| crystal | symmetry | case | theory | remark | highest zone-center phonon frequency [cm-1] | measured |
|---|---|---|---|---|---|---|
| ZrTiPd intermetallic | P4/nmm | (001) biaxial strain, ε = +1.6% | HSE06 | without LO-TO splitting | 296 | - |
| L21 TiCu2Al | - | +1.6% biaxial (001) strain at constant perpendicular cell length | r2SCAN | without LO-TO splitting | 288 | - |
| ordered In0.25Ga0.75P | R3m | lattice fixed to that of InGa3As4 | PBEsol | without LO-TO splitting | 328 | - |
| CsBaN3O6 | R3 | - | PBEsol | without LO-TO splitting | 1344 | - |
| LiCaRuGa3 intermetallic | R3m | +1.5% biaxial (0001) strain at constant perpendicular cell length | PBEsol | without LO-TO splitting | 346 | - |
| Co2HfSi2 | I4/mmm | +2.4% shear strain between [100] and [001] | MACE-MPA-0 (machine-learned potential) | without LO-TO splitting | 484 | - |
| Mg4SSe2Te | Pmm2 | - | LDA | without LO-TO splitting | 345 | - |
| Ba5Te3SSe | Cm | [001], [010] shear strain component = +1.8% | PBEsol | without LO-TO splitting | 168 | - |
| SrPdAl3 intermetallic | I4mm | [001], [110] shear strain component = +1.12% | PET-OMat-S (machine-learned potential) | without LO-TO splitting | 290 | - |
| gadolinium sesquioxide | C2/m | lattice fixed to that of In2O3 | PBEsol | without LO-TO splitting | 696 | unstrained Gd2O3 (Ia-3): highest zone-centre phonon = 569 cm⁻¹ (powder, Raman) |
| CdCu2SiS4 | Pmn21 | - | HSE06 | without LO-TO splitting | 531 | - |
| titanium platinum selenide (TiPtSe4) | P-3m1 | - | HSE06+D3(BJ) | without LO-TO splitting | 325 | - |